DFT results

ordered W$_{0.5}$Mo$_{0.5}$O$_{3}$, sheet
functional: PBE
remark: doubtful
VBM depth below vacuum: 8.73 eV

Y2ScInN4 (R3m), -3% biaxial strain in the (0001) plane
functional: vdW-DF-C09
electron band mass: 0.33 m_0

HfPt3S8 (C2/m)
functional: PBE+D3(BJ)
bulk modulus B: 43 GPa

Zr$_{2}$CN (C2/m)
functional: r2SCAN
average volume per atom: 12.6 A^3/atom

SnNiAg$_{2}$ (Pmm2)
functional: SevenNet-0 (machine-learned potential)
average volume per atom: 17.4 A^3/atom

NbSe$_{2}$, sheet
functional: PBEsol
lattice parameter along the a axis: 3.422 Å
nearest-neighbor distance averaged over all atoms: 2.588 Å
thickness between the outermost atoms: 3.344 Å

tetragonal GeO$_{2}$, at 6 GPa
functional: GW (G0W0@PBE)
calculated minimum direct band gap: 4.044 eV
experiment: GeO2 (rutile, P42/mnm) at ambient pressure: band gap = 4.68 eV (10 K, optical absorption)

ordered Ga$_{0.75}$Al$_{0.25}$N (P-43m), under biaxial strain of +0.8% in the (001) plane
functional: GFN1-xTB (tight binding)
remark: without LO-TO splitting
ω$_{max}$(Γ): 470 cm⁻¹